DFT results

1. Ir2Si3 (P-3m1): DFT (PBE) mean atomic volume 14.8 Å^3/atom
2. Ge2Si (C2/m): AM05 (remark: without LO-TO splitting) maximum zone-center phonon frequency (no LO-TO splitting) 460 cm-1
3. Zn4AuMn3 (Cmmm): SevenNet-l3i5 (machine-learned potential) lowest zone-center optical phonon frequency (negative if imaginary) 49.56 cm-1
4. ScB7N8 (Imm2): MACE-MPA-0 (machine-learned potential) (remark: doubtful: it includes the strain energy of another functional's geometry) formation energy from the elements -0.80 eV/atom
5. Al2BiLaO6 (I-42m): r2SCAN meta-GGA electron band mass 0.31 m_e
6. boron phosphide (P63/mmc): rev-vdW-DF2 a-axis length 3.210 angstrom, lattice parameter c 7.103 angstrom, mass density 2.189 g/cm^3, average nearest-neighbor distance 1.853 angstrom, min. P–1NN distance 1.853 angstrom, longest P–X distance (X = first-shell neighbor) 1.853 angstrom; vs measured: BP (cubic, F-43m): density 2.97 g/cm³ (theoretical density)
7. HgCo2Ti (Fm-3m): PET-OMat-S (machine-learned potential) mean atomic volume 14.0 Å^3/atom
8. Hg6CdSe3Te4 (R3m): Stillinger-Weber (force field) (remark: without LO-TO splitting) maximum zone-center phonon frequency (no LO-TO splitting) 207 cm-1
9. beta-cobalt aluminide, +2% axial strain along [111] at fixed cross-section: MACE-MPA-0 (machine-learned potential) (remark: without LO-TO splitting) maximum zone-center phonon frequency (no LO-TO splitting) 282 cm-1
10. Ti5Ge3 (P63/mcm), +1.5% [0001] uniaxial strain: DFT (PBEsol) near-Fermi-level density of states (DOS, window half-width ≈ 0.4 eV) 0.757 states/eV per atom, strain energy Es 2.780 meV atom⁻¹, uniaxial stress (+ tensile, − compressive) 3.685 GPa
11. 15R-ZnS (R3m): r2SCAN meta-GGA mass density 4.138 g/cm^3, average nearest-neighbor distance 2.332 angstrom, a-axis length 3.808 angstrom, lattice parameter c 46.72 angstrom, shortest Zn–X distance (X any atom) 2.332 angstrom; vs measured: a = 3.82, c = 46.8 Å (15R, hexagonal axes); ZnS (phase not stated): density 4.08 g/cm³ (CVD)
12. PtSSe (P-6m2): PBE+D3(BJ) mean atomic volume 18.7 Å^3/atom
13. calcium metatantalate (P42/mnm): DFT (PBE) (remark: doubtful: it includes the strain energy of another functional's geometry) formation energy from the elements -2.94 eV/atom
14. Sb3GaSe4Te2, atomically thin sheet, in-plane strain: +1.5%, biaxial: RPBE+D3 (remark: doubtful) electron affinity 4.32 eV
15. barium hexafluorostannate (R-3): DFT (PBE) mean atomic volume 22.8 Å^3/atom
16. GeSc2SeTe3 (Imm2), -0.8% [010] uniaxial strain: DFT (PBEsol) strain energy Es 0.881 meV atom⁻¹, uniaxial stress (+ tensile, − compressive) -1.158 GPa
17. L12 Pt3Fe (Pm-3m): r²SCAN+rVV10 near-Fermi-level density of states (DOS, window half-width ≈ 0.2 eV) 0.737 states/eV per atom, average Fermi velocity 4.338 10⁵ m/s, spin polarization around the Fermi energy -23.86 %, maximum local spin moment 3.480 Bohr magnetons; vs measured: ordered moment 3.3 μB (for Fe, neutron diffraction)
18. VK2Ge3O9 (P63/m): PBE+U maximum local spin moment 1.000 Bohr magnetons
19. Al2GaN3 (Cm), biaxially strained by -0.75% in the (010) plane: DFT (PBEsol) directionally averaged hole effective mass (harmonic mean) 0.652 m_e, strain energy Es 1.561 meV atom⁻¹, average in-plane stress (tensile positive) -2.976 GPa
20. Sn2ZnCuO6 (R3): SevenNet-0 (machine-learned potential) (remark: without LO-TO splitting) maximum zone-center phonon frequency (no LO-TO splitting) 557 cm-1
21. BaCaTi2O6 (Fm-3m), +3% biaxial strain in the (110) plane, other dimensions held: DFT (PBEsol) (remark: without LO-TO splitting) maximum zone-center phonon frequency (no LO-TO splitting) 739 cm-1
22. antimony trisulfide (C2/m), biaxially strained by -1.5% in the (001) plane: r²SCAN+D3(BJ) calculated minimum vertical band gap 1.465 eV; vs measured: unstrained Sb2S3 (Pnma): smallest direct gap 1.72 eV (single crystal, direct, optical absorption)
23. Sn2Au (Fm-3m): PET-OMAD-S (machine-learned potential) mean atomic volume 24.8 Å^3/atom; vs measured: Sn2Au (Pbca): volume 23.72 Å³/atom (diffraction)
24. RuSi2 (Fm-3m): SevenNet-0 (machine-learned potential) mean atomic volume 15.3 Å^3/atom